First-principles data

With rigid-ion Morse (force field), we obtain for tin(IV) oxide (SnO2) (C2, no. 5) ((001) in-plane biaxial strain of +1%) a mean atomic volume of 32 Å³/atom. As measured, unstrained SnO2 (P42/mnm) has a volume of 11.97 Å³/atom (diffraction).

Calculations on WMoSi2C4 (P3m1, no. 156) ((0001) in-plane biaxial strain of +1%) with GGA-PBEsol yield a mean atomic volume of 12 Å³/atom.

With GGA-PBE, we obtain for K2CdHgCl6 (P4/mmm, no. 123) a mean atomic volume of 29 Å³/atom.

Calculations on PbFCl-type lanthanum oxide chloride ((100) in-plane biaxial strain of +3%) with PBEsol+D3(BJ) yield a theoretical minimum vertical band gap of 4.079 eV.

Calculations on Zn2HfSnO6 (R3, no. 146) (P = 16 GPa) with MACE-MPA-0+D3(BJ) (machine-learned potential) yield a mean atomic volume of 11 Å³/atom.

With GGA-PBE, we obtain for Ir5CoSi2Ge (Pm, no. 6) a magnetization M of 0.2 μB/atom.

Calculations on Sc2V2NiCu (P4/mmm, no. 123) with r²SCAN yield a density of states within about 0.2 eV of the Fermi energy of 0.854 states/eV per atom.

With r²SCAN, we obtain for TiRuO4 (P-421m, no. 113) (-1% uniaxial strain parallel to [001]) a mean atomic volume of 10 Å³/atom.

With PET-OMat-S (machine-learned potential), we obtain for HfNbW2Si4 (Pmm2, no. 25) a Voigt–Reuss–Hill shear modulus of 60.20 GPa, a modulus of elasticity (Hill average) of 161.6 GPa, a Poisson's ratio (Hill) of 0.342, an aggregate compressional wave velocity VP of 5.085 km s⁻¹, a polycrystalline transverse sound velocity of 2.490 km s⁻¹ and a Debye temperature from elastic wave velocities of 330.0 K.

Calculations on FeCoB2 (I-4m2) with SevenNet-l3i5 (machine-learned potential) yield an E_f of -0.4 eV/atom.

Calculations on Ca2BiNbO6 (P4/mmm, no. 123) with GGA-PBE yield an E_f of -2.1 eV/atom.

With GGA-PBEsol, we obtain for Sn7Si (P-43m, no. 215) a mean atomic volume of 33 Å³/atom.

With GGA-PBE, we obtain for MnPO4 (Cmcm) (+2% biaxial strain in the (001) plane) a maximum distance from P to its first-shell neighbors of 1.575 Å and an out-of-plane strain ε⊥ for the (001) orientation of -1.445 %.

With GGA-PBEsol, we obtain for cubic caesium lead bromide (Pm-3m, no. 221) (-3% uniaxial strain parallel to [110]) a mean atomic volume of 40 Å³/atom. Experimentally, unstrained CsPbBr3 (Pm-3m) has a volume of 40.45 Å³/atom (diffraction).

With PW91, we obtain for gamma-Ge3N4 (Fd-3m) (-1.5% uniaxial strain along [001]) a theoretical E_gap of 2.0 eV.

Calculations on Na2LiCr4O8 (Pmmn) with PBE+U yield a unit cell dimension a of 3.005 Å, a lattice parameter b of 10.82 Å and a c lattice constant of 10.23 Å.